Calculations on sodium bismuth disulfide (R-3m) with MACE-MPA-0+D3(BJ) (machine-learned potential) yield a volume of 23.2 Å³ per atom.

With DFT-PBE, we obtain for a neutral phosphorus self-interstitial in NaPPdSe4 (Fmmm) (vs. pure elements, 28 atoms/cell) (remark: doubtful: it includes the strain energy of another functional's geometry) a formation energy of 1.08 eV.

Calculations on Ga2AlN3 (P3m1) with DFT-PBE yield a volume of 11.4 Å³ per atom.

Calculations on the (010) surface of Ge2N2O (Cmc21) (11.7 Å film) with DFT-PBE yield an ionization potential of 6.63 eV.

With GLLB-SC, we obtain for a nanosheet of HSi3 (P-3m1) (2 ML) a mean electron effective mass of 0.22 electron masses.

Experiment gives GaP (F-43m) an ionisation energy of 5.83 eV (photothreshold). Calculations on the (10-10) face of wurtzite gallium monophosphide (13.4 Å thin film) with DFT (LDA) yield an ionization potential of 5.39 eV.

When CaCd2P2 (P-3m1) is measured, a = 4.277, c = 7.031 Å (diffraction) and the density is 4.87 g/cm³ (CaAl2Si2 type, X-ray density, X-ray diffraction). Calculations on CaCd2P2 (P-3m1) with DFT-r2SCAN yield a lattice constant a of 4.291 Å, a lattice constant c of 7.047 Å, a density of 4.829 g/cm³, a mean distance to the nearest neighbour of 2.696 Å and a shortest distance between two atoms of 2.620 Å.

With DFT-PBEsol, we obtain for the (110) face of CuAu-type NiPt (5.7 Å thin film) a net magnetic moment of 0.51 μB per atom.

Calculations on the (100) face of CoGePtSi (P21) (4.8 Å thin film) with DFT-PBE yield a work function of 4.76 eV.

With rVV10, we obtain for a phosphorus dopant on a tellurium site in SiSnTe (P4/nmm) (substitution level 1/8) a substitution energy of 0.75 eV.

Calculations on the (10-10) face of Al3As3In3P2Sb (P31m) (18.6 Å thin film) with DFT-r2SCAN yield an electron affinity of 3.77 eV.

Calculations on the (010) face of Mo2NbW2 (Fmmm) (4.5 Å thin film) with DFT-PBE yield a density of states at the Fermi level of 0.809 states/eV per atom.